Calculated properties

Task: estimate the PBE result for NbMoCN (R3m, rhombohedral) (at 9 GPa).
Answer: atomic volume 10.6 Å3/atom

Q: What does PET-OMat-S (machine-learned potential) give for TiHfN (Pmn21, orthorhombic) (+0.8% uniaxial strain along [010])?
A: The atomic volume is 14.0 Å3/atom.

Task: estimate the LDA result for beta-Si3N4 (P63/m) (started as P63).
Answer: atomic volume 10.3 Å3/atom
Experiment gives it a volume of 10.40 Å³/atom (295 K, diffraction).

Task: estimate the PBE result for ordered ZnS0.5Se0.5 (P3m1, trigonal) (-1% uniaxial strain along [11-20]).
Answer: atomic volume 21.8 Å3/atom

Q: What does SCAN give for AsCuS2 (P3m1, trigonal)?
A: The atomic volume is 18.1 Å3/atom.

Q: What does PET-OMat-S (machine-learned potential) give for VTaC2 (P4/mmm, tetragonal)?
A: The atomic volume is 10.3 Å3/atom.

Task: estimate the PBEsol result for GaLiCs2I6 (P4/mmm, tetragonal).
Answer: atomic volume 38.4 Å3/atom

Task: estimate the PET-OMat-S (machine-learned potential) result for In2Fe2CSe (P4mm).
Answer: atomic volume 18.4 Å3/atom

Q: What does PBEsol give for InAl6N7 (R-3m, rhombohedral)?
A: The atomic volume is 8.9 Å3/atom.

Task: estimate the LDA result for GeBi2Te4 (R-3m, rhombohedral).
Answer: atomic volume 30.2 Å3/atom
Measurements on it find a volume of 29.61 Å³/atom (diffraction).

Task: estimate the SevenNet-l3i5 (machine-learned potential) result for Fe2TaTi (Fm-3m, cubic).
Answer: atomic volume 13.7 Å3/atom

Task: estimate the PET-OMAD-S (machine-learned potential) result for InGa2P3 (P3m1, trigonal) (-0.75% biaxial strain in the (0001) plane).
Answer: atomic volume 21.6 Å3/atom

Q: What does PBEsol give for Mn4ScNaAs4 (C2/m, monoclinic) (+1% biaxial strain in the (010) plane)?
A: The atomic volume is 15.7 Å3/atom.

Task: estimate the PBE result for Nb2S5 (I4/mmm, tetragonal) (at 2 GPa).
Answer: atomic volume 33.0 Å3/atom

Q: What does SevenNet-l3i5 (machine-learned potential) give for ScCuCs2Cl6 (P-3m1, trigonal)?
A: The atomic volume is 29.6 Å3/atom.

Task: estimate the PET-MAD-S 1.6 (machine-learned potential) result for PbC5 (P3m1).
Answer: atomic volume 9.8 Å3/atom

Q: What does PBE give for CoGe (cobalt monogermanide) (Pm-3m, cubic)?
A: The atomic volume is 12.6 Å3/atom.

Task: estimate the PET-OMAD-S (machine-learned potential) result for ordered Zr0.5Ti0.5N (P4/mmm, tetragonal) (at 6 GPa).
Answer: atomic volume 10.4 Å3/atom

Task: estimate the PBE+D3(BJ) result for InBNBi (Cm, monoclinic).
Answer: atomic volume 18.9 Å3/atom

Q: What does PBEsol give for cubic Laves phase NaAu2?
A: The atomic volume is 20.1 Å3/atom.
Measurements on it find a volume of 20.16 Å³/atom (diffraction).

Q: What does PET-OMat-S (machine-learned potential) give for ordered GaTe0.5S0.5 (R-3m, rhombohedral)?
A: The atomic volume is 22.3 Å3/atom.

Q: What does PBE give for B4SbP3 (P-43m)?
A: The atomic volume is 13.2 Å3/atom.

Task: estimate the r2SCAN+D3(BJ)-ATM result for Hf2CaSrO6 (Cmmm, orthorhombic).
Answer: atomic volume 13.3 Å3/atom

Task: estimate the PET-OMat-S (machine-learned potential) result for Be2CGe (P63/mmc, hexagonal) (remark: doubtful: it relaxed to a cell whose proportions differ from the given one's by over 8%).
Answer: atomic volume 12.2 Å3/atom